Task: estimate the DFT (PBEsol) result for ScCu2GaO4 (P-3m1) (at 12 GPa).
Answer: unit-cell parameter a 2.994 Å, unit-cell parameter c 11.31 Å, volumetric mass density 5.784 g/cm3, avg. NN distance rNN 1.851 Å, minimum first-shell distance around O 1.791 Å and largest O–ligand distance in the first coordination shell 1.984 Å

Task: estimate the SCAN result for CuIn₂Te₄ (#82) (biaxially strained by +1% in the (100) plane).
Answer: theoretical electronic band gap 0.00 eV

Q: What does revPBE+D3(BJ) give for wurtzite BeO (#186) (biaxially strained by +2.4% in the (101̄0) plane) (remark: doubtful)?
A: The lowest q = 0 optical phonon frequency ν_opt (minus sign if imaginary) is 434.3 cm-1.

Q: What does DFT (PBE) give for VNbC₂ (#174) (keeping the TaNbC₂ lattice)?
A: The theoretical electronic band gap is 0.00 eV.

Task: estimate the DFT (PBE) result for Zr₂AgC (#194) (biaxially strained by +1% in the (0001) plane).
Answer: theoretical electronic band gap 0.00 eV

Q: What does revPBE give for ZnAl₂O₄ spinel (+3% biaxial strain parallel to (001), zero out-of-plane strain)?
A: The electron effective mass m* is 0.32 m0.

Q: What does DFT (PBEsol) give for PtFe (#166) (biaxially strained by -1% in the (0001) plane) (remark: not the ground state)?
A: The average volume per atom is 13.2 Å^3/atom.
When unstrained PtFe (P4/mmm) is measured, the volume is 13.70 Å³/atom (diffraction).

Task: estimate the DFT (PBEsol) result for YScInN₃ (#12) (external pressure of 4 GPa).
Answer: electron effective mass m* 0.39 m0

Q: What does PBE+D3(BJ) give for Li₂C₃ (#12)?
A: The average distance from the C site to its 2 nearest neighbors is 1.429 Å.

Task: estimate the GFN1-xTB (tight binding) result for ordered Sn₀.₅Ge₀.₅ (#194) (remark: doubtful: it relaxed to a cell whose proportions differ from the given one's by over 8%).
Answer: θD^el 257.9 K

Q: What does DFT (LDA) give for B2 AuZn (Pm-3m)?
A: The average volume per atom is 14.8 Å^3/atom.
In experiments on AuZn (Pm-3m), the volume is 15.48 Å³/atom (diffraction).

Q: What does r2SCAN+rVV10 give for ordered CuTe₀.₅Se₀.₅ (#187)?
A: The electronic density of states near the Fermi level (within about 0.4 eV) is 0.338 states/eV per atom.

Task: estimate the DFT (r2SCAN) result for ordered In₀.₂Al₀.₈P₀.₅Sb₀.₅ (#8) (+1.5% uniaxial strain parallel to [010]).
Answer: largest In–ligand distance in the first coordination shell 2.795 Å and average lateral strain -0.380 %

Task: estimate the DFT (PBE) result for NaBiO2 (R-3m).
Answer: average volume per atom 15.6 Å^3/atom
When NaBiO2 (C2/c) is measured, the volume is 15.60 Å³/atom (diffraction).

Task: estimate the PET-OMAD-S (machine-learned potential) result for ordered Sn₀.₇₅Si₀.₂₅ (#115) (+1.6% uniaxial strain parallel to [110]).
Answer: average volume per atom 30.8 Å^3/atom

Q: What does DFT (PBE) give for PbTiO₃ (#155)?
A: The theoretical direct band gap is 0.600 eV.

Task: estimate the PBE0@PBE result for a two-dimensional crystal of W₂MoS₃Se₃ (biaxial strain ε∥ = +1%) (remark: doubtful).
Answer: ionization potential (IP) 5.95 eV

Q: What does DFT (r2SCAN) give for PbSnSTe (#123)?
A: The unit-cell parameter a is 4.371 Å, the unit-cell parameter c is 6.248 Å, the volumetric mass density is 6.754 g/cm3 and the avg. NN distance rNN is 3.091 Å.

Q: What does DFT (PBE) give for ordered MgS₀.₅Se₀.₅ (#115) (biaxially strained by +3.6% in the (001) plane)?
A: The strain energy Es is 8.439 meV atom⁻¹ and the average in-plane normal stress (+ tensile, − compressive) is 1.450 GPa.

Q: What does PET-OMat-S (machine-learned potential) give for CoPtB (Fmmm) (remark: doubtful: it relaxed to a cell whose proportions differ from the given one's by over 8%)?
A: The average volume per atom is 10.9 Å^3/atom.

Q: What does DFT (PBE) give for LiLaTe₂O₈ (#82) (remark: doubtful: it includes the strain energy of another functional's geometry)?
A: The formation energy per atom is -1.60 eV/atom.

Task: estimate the hybrid DFT (HSE06) result for Li₈CeO₆ (#148).
Answer: theoretical electronic band gap 4.67 eV

Q: What does B3LYP give for β-Mn₂V₂O₇?
A: The theoretical electronic band gap is 1.77 eV.
Experiment gives it a band gap of 1.75 eV (beta, monoclinic thortveitite-like, powder, UV-vis diffuse reflectance).

Task: estimate the optB88-vdW result for TiAsCl (#156) (biaxially strained by +3% in the (0001) plane).
Answer: lowest q = 0 optical phonon frequency ν_opt (minus sign if imaginary) 112.9 cm-1

Task: estimate the PET-OMAD-S (machine-learned potential) result for CdZnSeTe (P3m1).
Answer: average volume per atom 28.1 Å^3/atom

Q: What does MACE-MPA-0 (machine-learned potential) give for CdSnSSe (#123)?
A: The average volume per atom is 24.4 Å^3/atom.

Q: What does DFT (PBEsol) give for Ni4SiGe3 (Pmn21) (+3% uniaxial strain along [001], other dimensions held) (remark: doubtful)?
A: The strain energy Es is 6.739 meV atom⁻¹.

Q: What does DFT (PBEsol) give for GdCoAgB₂ (#119) (external pressure of 12 GPa)?
A: The net spin moment is 1.48 μB/atom.

Task: estimate the DFT (PBEsol) result for ordered Mg₀.₂₅Zn₀.₇₅S₀.₇₅Se₀.₂₅ (#160) (+0.5% uniaxial strain parallel to [11̄00]).
Answer: average volume per atom 20.9 Å^3/atom

Q: What does DFT (PBE) give for NbN (I41md) (-2% biaxial strain in the (100) plane)?
A: The average volume per atom is 10.6 Å^3/atom.
In the lab, unstrained NbN (Fm-3m) shows a volume of 10.50 Å³/atom (diffraction).

Q: What does r2SCANh give for PbSnSSe (#160) (remark: doubtful: the step to a band edge, which was taken from another method's bands, may not hold here)?
A: The theoretical electronic band gap is 0.00 eV.

Task: estimate the DFT (PBE) result for NaAuH2O2 (Pm).
Answer: electronic density of states near the Fermi level (within about 0.2 eV) 0.108 states/eV per atom